DFT results

Crystal & Space group & Case & experiment & Functional & Remark & Result \\
\hline
LaScZn$_{2}$ & Fm$\bar{3}$m & - & - & PBEsol & - & Drude plasma energy (mean over directions) 3.580 eV; resistivity times mean free path, ρλ (mean over directions) 12.38 10⁻¹⁶ Ω m²; Poisson's ratio (Hill average) 0.316; longitudinal speed of sound in a polycrystal 4.076 km/s; transverse speed of sound in a polycrystal 2.113 km/s; elastic Debye temperature 251.9 K \\
Si$_{2}$Sr & P6$_{3}$mc & cell parameters taken from BaSi$_{2}$ & - & r²SCAN & doubtful: two programs disagree under PBEsol & Drude plasma energy (mean over directions) 1.702 eV; Drude plasma energy (in the basal plane) 1.600 eV \\
Sr5In & R32 & - & - & r²SCAN & - & Drude plasma energy (mean over directions) 1.908 eV; Drude plasma energy (in the basal plane) 1.819 eV; Drude plasma energy (along c) 2.076 eV; resistivity times mean free path, ρλ (mean over directions) 30.56 10⁻¹⁶ Ω m²; resistivity times mean free path, ρλ (in the basal plane) 35.14 10⁻¹⁶ Ω m²; resistivity times mean free path, ρλ (along c) 24.24 10⁻¹⁶ Ω m² \\
RuO2 & P42/mnm & - & plasma energy = 5.22 eV (Drude term of Drude-Lorentz fit, bulk), plasma energy = 3.16 eV (in the basal plane, for light polarised along a, at 10 K and at room temperature, from optical reflectivity, on a single crystal) & r²SCAN & - & Drude plasma energy (mean over directions) 3.459 eV; Drude plasma energy (in the basal plane) 3.518 eV; Drude plasma energy (along c) 3.337 eV; resistivity times mean free path, ρλ (mean over directions) 13.80 10⁻¹⁶ Ω m²; resistivity times mean free path, ρλ (in the basal plane) 13.46 10⁻¹⁶ Ω m²; resistivity times mean free path, ρλ (along c) 14.53 10⁻¹⁶ Ω m² \\
BaLi$_{3}$ & Pmmm & cell parameters taken from BaMg$_{3}$ & - & r²SCAN & - & Drude plasma energy (mean over directions) 3.763 eV; resistivity times mean free path, ρλ (mean over directions) 16.42 10⁻¹⁶ Ω m² \\
GaIn$_{2}$SeTe$_{2}$ & P$\bar{3}$m1 & (11$\bar{2}$0) in-plane biaxial strain of +3%, no out-of-plane cell relaxation & - & PBEsol & - & Drude plasma energy (mean over directions) 5.967 eV; resistivity times mean free path, ρλ (mean over directions) 12.63 10⁻¹⁶ Ω m²; energy relative to the unstrained cell 16.00 meV/atom; mean in-plane stress, positive in tension 3.104 GPa \\
Au2ZrAl & P4/mmm & on the lattice of Au2AgAl & - & r²SCAN & - & Drude plasma energy (mean over directions) 6.609 eV; Drude plasma energy (in the basal plane) 7.321 eV; Drude plasma energy (along c) 4.885 eV; resistivity times mean free path, ρλ (mean over directions) 8.482 10⁻¹⁶ Ω m²; resistivity times mean free path, ρλ (in the basal plane) 6.876 10⁻¹⁶ Ω m²; resistivity times mean free path, ρλ (along c) 15.92 10⁻¹⁶ Ω m² \\
AsGa$_{2}$N & R3m & pressurized to 6 GPa & - & PBEsol & doubtful & Drude plasma energy (mean over directions) 2.618 eV; Drude plasma energy (in the basal plane) 2.942 eV; Drude plasma energy (along c) 1.802 eV \\
AlN$_{2}$Nb$_{2}$V & Imm2 & - & - & r²SCAN & - & Drude plasma energy (mean over directions) 3.465 eV; resistivity times mean free path, ρλ (mean over directions) 15.05 10⁻¹⁶ Ω m² \\
AgSn$_{3}$Sr & I4mm & - & - & PBEsol & - & Drude plasma energy (mean over directions) 4.911 eV; Drude plasma energy (in the basal plane) 5.812 eV; Drude plasma energy (along c) 2.188 eV; resistivity times mean free path, ρλ (mean over directions) 20.62 10⁻¹⁶ Ω m²; resistivity times mean free path, ρλ (in the basal plane) 15.16 10⁻¹⁶ Ω m²; resistivity times mean free path, ρλ (along c) 73.78 10⁻¹⁶ Ω m² \\
LaY & P$\bar{3}$m1 & - & - & r²SCAN & - & Drude plasma energy (mean over directions) 3.390 eV; Drude plasma energy (in the basal plane) 3.125 eV; Drude plasma energy (along c) 3.865 eV; resistivity times mean free path, ρλ (mean over directions) 12.85 10⁻¹⁶ Ω m²; resistivity times mean free path, ρλ (in the basal plane) 16.29 10⁻¹⁶ Ω m²; resistivity times mean free path, ρλ (along c) 9.035 10⁻¹⁶ Ω m² \\
BaZn2Ge2 & Fmmm & - & - & r²SCAN & doubtful & Drude plasma energy (mean over directions) 3.312 eV \\
In$_{2}$La$_{3}$ & I4/mmm & - & - & r²SCAN & doubtful: it relaxed to a cell whose proportions differ from the given one's by over 8% & Drude plasma energy (mean over directions) 3.707 eV; Drude plasma energy (in the basal plane) 4.161 eV; Drude plasma energy (along c) 2.568 eV; resistivity times mean free path, ρλ (mean over directions) 14.56 10⁻¹⁶ Ω m²; resistivity times mean free path, ρλ (in the basal plane) 11.42 10⁻¹⁶ Ω m²; resistivity times mean free path, ρλ (along c) 32.32 10⁻¹⁶ Ω m² \\
Nb2PtAu & P4/mmm & - & - & r²SCAN & - & Drude plasma energy (mean over directions) 6.004 eV; Drude plasma energy (in the basal plane) 6.386 eV; Drude plasma energy (along c) 5.157 eV; resistivity times mean free path, ρλ (mean over directions) 8.909 10⁻¹⁶ Ω m²; resistivity times mean free path, ρλ (in the basal plane) 7.734 10⁻¹⁶ Ω m²; resistivity times mean free path, ρλ (along c) 12.79 10⁻¹⁶ Ω m² \\
AgZr$_{3}$ & I4/mmm & - & - & r²SCAN & doubtful & Drude plasma energy (mean over directions) 3.766 eV; Drude plasma energy (in the basal plane) 3.892 eV; Drude plasma energy (along c) 3.502 eV \\
BaGe$_{2}$Pt$_{3}$ & P6/mmm & - & - & PBEsol & - & Drude plasma energy (mean over directions) 5.480 eV; Drude plasma energy (in the basal plane) 4.237 eV; Drude plasma energy (along c) 7.361 eV; resistivity times mean free path, ρλ (mean over directions) 10.95 10⁻¹⁶ Ω m²; resistivity times mean free path, ρλ (in the basal plane) 14.14 10⁻¹⁶ Ω m²; resistivity times mean free path, ρλ (along c) 7.542 10⁻¹⁶ Ω m² \\
La$_{2}$Pd$_{2}$Si & Immm & - & - & r²SCAN & - & Drude plasma energy (mean over directions) 2.658 eV; resistivity times mean free path, ρλ (mean over directions) 32.67 10⁻¹⁶ Ω m² \\
Sr$_2$Cd$_2$SiGe & P4mm & - & - & PBEsol & doubtful & Drude plasma energy (mean over directions) 2.120 eV; Drude plasma energy (in the basal plane) 2.507 eV; resistivity times mean free path, ρλ (mean over directions) 55.53 10⁻¹⁶ Ω m²; resistivity times mean free path, ρλ (in the basal plane) 42.56 10⁻¹⁶ Ω m²; resistivity times mean free path, ρλ (along c) 142.3 10⁻¹⁶ Ω m² \\
BaGa$_{2}$ & I4$_{1}$/amd & - & - & r²SCAN & doubtful & Drude plasma energy (mean over directions) 2.759 eV; Drude plasma energy (in the basal plane) 2.673 eV; Drude plasma energy (along c) 2.924 eV \\
Ni3InSn2 & P6/mmm & - & - & r²SCAN & - & Drude plasma energy (mean over directions) 4.479 eV; Drude plasma energy (in the basal plane) 3.083 eV; Drude plasma energy (along c) 6.417 eV; resistivity times mean free path, ρλ (mean over directions) 16.98 10⁻¹⁶ Ω m²; resistivity times mean free path, ρλ (in the basal plane) 26.39 10⁻¹⁶ Ω m²; resistivity times mean free path, ρλ (along c) 9.914 10⁻¹⁶ Ω m² \\
MoTiZn$_{4}$ & F$\bar{4}$3m & - & - & PBEsol & - & Drude plasma energy (mean over directions) 2.492 eV; resistivity times mean free path, ρλ (mean over directions) 24.01 10⁻¹⁶ Ω m²; Poisson's ratio (Hill average) 0.257; longitudinal speed of sound in a polycrystal 5.826 km/s; transverse speed of sound in a polycrystal 3.331 km/s; elastic Debye temperature 459.2 K \\
Al$_{2}$Ta & Cmcm & - & - & PBEsol & doubtful & Drude plasma energy (mean over directions) 4.324 eV; resistivity times mean free path, ρλ (mean over directions) 17.17 10⁻¹⁶ Ω m² \\
Sn3Te & P4/mmm & - & - & PBEsol & - & Drude plasma energy (mean over directions) 6.743 eV; Drude plasma energy (in the basal plane) 6.486 eV; Drude plasma energy (along c) 7.230 eV; resistivity times mean free path, ρλ (mean over directions) 12.81 10⁻¹⁶ Ω m²; resistivity times mean free path, ρλ (in the basal plane) 13.71 10⁻¹⁶ Ω m²; resistivity times mean free path, ρλ (along c) 11.32 10⁻¹⁶ Ω m² \\
YTi2Rh3 & P4/mmm & on the lattice of YHf2Rh3 & - & PBEsol & - & Drude plasma energy (mean over directions) 3.424 eV; Drude plasma energy (in the basal plane) 3.866 eV; Drude plasma energy (along c) 2.299 eV; resistivity times mean free path, ρλ (mean over directions) 13.39 10⁻¹⁶ Ω m²; resistivity times mean free path, ρλ (in the basal plane) 11.35 10⁻¹⁶ Ω m²; resistivity times mean free path, ρλ (along c) 20.90 10⁻¹⁶ Ω m² \\